First-principles data

crystal; symmetry; case; measured; method; result
rhombohedral SbSiTe3; #148; -; -; PBEsol; net magnetic moment 0.00 μB/atom
rhombohedral ScZrN2; #166; -; -; r2SCAN; calculated band gap 0.00 eV
rhombohedral Sb4Te3; #166; -; volume = 31.50 Å³/atom (293 K, diffraction); LDA; volume 30.3 Å³/atom
CdSb2; P-3m1; (11-22) surface; -; r2SCAN+D4; surface energy 0.27 J/m2
CaGaGeH; P3m1; (11-20) surface; -; r2SCAN+rVV10; surface energy 1.03 J/m2
monoclinic Hf2NbMn3; #11; -; -; r2SCAN; "largest atomic moment 2.65 μB; magnetisation 0.00 T; size of the spin polarisation at Fermi level 0.00 %; lead of parallel spins over the best other order -41 meV per magnetic atom"
rhombohedral CdAlSbS; #160; -; -; AMSET without the carriers' screening of phonons (r2SCAN's bands fitted to HSE06's, with spin-orbit coupling); "mobility of electrons at 600 K by AMSET 121 cm²/(V s); peak power factor with electrons at 600 K by AMSET 6.0 μW/(cm K²); Seebeck coefficient with 10¹⁹ electrons per cm³ at 600 K by AMSET -194 μV/K; peak figure of merit with electrons at 600 K for an assumed lattice 0.28; mobility of electrons at 600 K by AMSET along the second-best axis 107 cm²/(V s); rate at which polar phonons scatter electrons in the pure crystal at 600 K 67.7 per ps"
monoclinic MgScAlO4; #10; -; -; r2SCAN; net magnetic moment 0.00 μB/atom
Sc3CrO6; R-3; -; -; Boltzmann equation in r2SCAN; "share of the lattice thermal conductivity that is tunnelling between modes at 300 K by the Boltzmann equation in r2SCAN 3.70 %; mean width of the phonons, as a share of their frequency, at 300 K by the Boltzmann equation in r2SCAN 0.94 %"
monoclinic Ba2Cd2As3; #12; -; -; r2SCAN+rVV10; "shear modulus 30 GPa; Young's modulus 75 GPa"
monoclinic Sr2YAg5S6; #12; -; -; HSE06, with r2SCAN's spin-orbit correction; calculated band gap in the photodiode 2.28 eV
rhombohedral LiGe3SbTe5; #160; temperature: 600, bands: hse06, carriers: holes, doping: 19; -; perturbation theory (r2SCAN); electronic permittivity, as AMSET was given it 29.9
orthorhombic Ti5B6; #65; -; -; r2SCAN; formation energy -0.96 eV/atom
orthorhombic Ac2BiTe; #59; -; -; r2SCAN; volume 39.4 Å³/atom
orthorhombic lanthanum scandate; -; -; band gap = 6.0 eV (onset of optical conductivity); HSE06; calculated band gap 5.87 eV
monoclinic HgZn2Te3; #9; -; -; a photodiode's simulation (drift-diffusion, with HSE06's gap and AMSET on r2SCAN's bands); "photodiode bandwidth 9.40 GHz; bandwidth-efficiency product 9.40 GHz; saturation current density 970.6 A/cm²; quantum efficiency at 355 nm 100 %"
orthorhombic CsTiVF6; #74; -; -; r2SCAN+U; bulk modulus 47 GPa
rhombohedral Pt2Te3; #166; -; -; r2SCAN, from the Fermi surface; mean plasma frequency 3.69 eV
Zn4B6O12Se; I-43m; -; band gap = 4.42 eV (optical); HSE06; calculated least direct gap 6.20 eV
cubic TaMo7; #229; -; -; r2SCAN; calculated band gap 0.00 eV
rhombohedral ordered Ga0.5Al0.5Sb; #160; -; -; G0W0@r2SCAN; calculated excess of the least direct gap over the band gap by G0W0, before the exciton 0.00 eV
orthorhombic BaV2O6 (barium metavanadate); #21; -; formation enthalpy = -2282 kJ/mol (298 K); LDA; formation energy -2.88 eV/atom
NbV2O7; Pa-3; -; -; r2SCAN+DMFT at 600 K; resistivity's change with a tenth of the assumed scattering rate 65 %
AgGaSnS4; I-4; -; -; r2SCANh; net magnetic moment 0.00 μB/atom